DFT results

monoclinic Cs2HgPbS4 (space group C2, no. 5); HSE06; theoretical VBM–CBM gap 2.09 eV
tetragonal ordered Mg0.5Hg0.5BeTe2 (space group P-42m, no. 111); HSE06 (remark: doubtful); electron band mass 0.16 m0
rhombohedral MgYCu3Ag (space group R3m, no. 160); GGA-PBEsol; theoretical VBM–CBM gap 0.00 eV
C40 titanium disilicide; rMS-RPBEl; E_f -0.51 eV atom⁻¹; vs experiment: TiSi2 (Fddd): formation enthalpy = -0.5904 eV/atom (powder, high-temperature calorimetry)
Ru2FePd5 (space group I4/mmm); GGA-PBEsol (remark: not the ground state); volumetric mass density 11.76 g/cm3; average distance from each atom to its closest neighbor 2.684 Å; unit cell dimension a 3.811 Å; lattice constant c 15.37 Å; average distance from the Ru site to its 12 nearest neighbors 2.697 Å
trigonal Ge5Si2C (space group P3m1, no. 156), +0.75% uniaxial strain along [11-20]; GGA-PBEsol; average volume per atom 19.3 A^3/atom
tetragonal ordered Cd0.75Zn0.25Se (space group P-4m2, no. 115); BLYP; E_f -0.73 eV atom⁻¹
rhombohedral BaNiLiGa (space group R3m, no. 160); HSE06; lowest zone-center optical phonon frequency (negative if imaginary) 22.26 cm⁻¹
tetragonal CdSn3Se4 (space group P4/mmm, no. 123); BEEF-vdW; E_f -0.45 eV atom⁻¹
triclinic ordered CuGa0.5Al0.5Se1.5S0.5 (space group P1, no. 1); r²SCAN; electron band mass 0.15 m0
Ta2Mo4C3N3 (space group P3m1); GGA-PBEsol (remark: without LO-TO splitting); ω_max(Γ) 741 cm⁻¹
cubic Hf2VPt (space group Fm-3m, no. 225); WC; E_f -0.45 eV atom⁻¹
monoclinic MgTa2O6 (magnesium ditantalate) (space group C2/m, no. 12); SevenNet-l3i5 (machine-learned potential); average volume per atom 12.8 A^3/atom; vs experiment: MgTa2O6 (P42/mnm): volume = 11.38 Å³/atom (diffraction)
tetragonal Al2BP2As (space group I-4m2, no. 119), -1.6% biaxial strain in the (001) plane; GGA-PBEsol; ΔE vs. the undeformed cell 4.843 meV/atom; mean biaxial stress (tension positive) -2.752 GPa
MgCd2BeTe4 (space group Pm); r²SCAN; average volume per atom 31.5 A^3/atom
tetragonal NbCuZn2 (space group P4/mmm, no. 123); GGA-PBEsol; lowest zone-center optical phonon frequency (negative if imaginary) 133.4 cm⁻¹; phonon contribution to the basal-plane electrical resistivity at 300 K 7.631 μΩ cm; e-ph resistivity at 300 K (I ∥ c) 15.42 μΩ cm; λ 0.290; electron mean free path (EMFP) at 300 K 11.84 nm
monoclinic CaLa2TiO6 (space group C2/m, no. 12); r2SCAN+D3(BJ)-ATM; E_f -3.60 eV atom⁻¹
rhombohedral Ga3AlBSb5 (space group R3m, no. 160); GGA-PBEsol (remark: without LO-TO splitting); ω_max(Γ) 536 cm⁻¹
tetragonal AgCo7 (space group P4/mmm, no. 123); rVV10+SOC; magnetization M 1.42 μB/atom
tetragonal YHfNb2Ge2 (space group P4mm, no. 99); GGA-PBEsol; density of electronic states g(E) within roughly 0.2 eV on either side of the Fermi level 0.708 states/eV per atom; C11 157.8 GPa; C12 164.5 GPa; C13 74.56 GPa; C33 251.2 GPa; C44 79.06 GPa
VSi (space group Pnma), on the lattice of TiSi; r2SCAN-L; density of electronic states g(E) within roughly 0.2 eV on either side of the Fermi level 0.949 states/eV per atom
BaSrTa4O12 (space group P2/m); r2SCAN+rVV10 (remark: doubtful: it includes the strain energy of another functional's geometry); E_f -3.35 eV atom⁻¹
stannite Cu2ZnSiTe4, at 6 GPa; HSE06; theoretical VBM–CBM gap 1.23 eV; vs experiment: Cu2ZnSiTe4 (tetragonal, I-42m) at ambient pressure: band gap = 1.47 eV
orthorhombic Sr2Cu2Ga (space group Immm, no. 71); HSE06; theoretical VBM–CBM gap 0.00 eV
monoclinic LiScI4 (space group P2/m, no. 10); PET-OMat-S+D3(BJ) (machine-learned potential); Γ-point frequency of the computational cell's topmost phonon branch 282.0 cm⁻¹
rhombohedral ordered ZnS0.4Se0.2Te0.4 (space group R3m, no. 160); r²SCAN; E_f -0.73 eV atom⁻¹
Ta2CB (space group P-6m2); r²SCAN; phonon contribution to the basal-plane electrical resistivity at 300 K 43.84 μΩ cm; e-ph resistivity at 300 K (I ∥ c) 7.016 μΩ cm; λ 0.496; electron mean free path (EMFP) at 300 K 10.67 nm
hexagonal Mn2N (dimanganese nitride) (space group P63/mmc, no. 194), at 4 GPa; HISS; density of electronic states g(E) within roughly 0.2 eV on either side of the Fermi level 0.301 states/eV per atom
tetragonal Hf2CuIn (space group P4/mmm, no. 123); HSE06; bulk elastic modulus 115 GPa
trigonal In3NAsSb (space group P3m1, no. 156); MACE-MPA-0 (machine-learned potential) (remark: without LO-TO splitting); ω_max(Γ) 478 cm⁻¹
tetragonal CoCuSn2 (space group I-4m2, no. 119); HSE06 (remark: doubtful: the run may have ended in a false, metastable or unconverged electronic or spin state); magnetization M 0.48 μB/atom
tetragonal ordered NiIn0.25Al0.75 (space group P4/mmm, no. 123); OFR2; density of electronic states g(E) within roughly 0.2 eV on either side of the Fermi level 0.422 states/eV per atom